Computed values

When tetragonal Nb4W5 in I4/mmm is calculated with DFT-PBEsol, the volume per atom is 16 Å³/atom. We ran HSE06+D3(BJ) on orthorhombic AlSI in Pmn21 and found that its volume per atom is 28 Å³/atom. When orthorhombic NaCuZrTe3 in Pnma is calculated with DFT-r2SCAN, the volume per atom is 28 Å³/atom. We ran SevenNet-0 (machine-learned potential) on rhombohedral RbSmSe2 in R-3m and found that its volume per atom is 33 Å³/atom. Experiment gives it a volume of 31.26 Å³/atom (153 K, diffraction).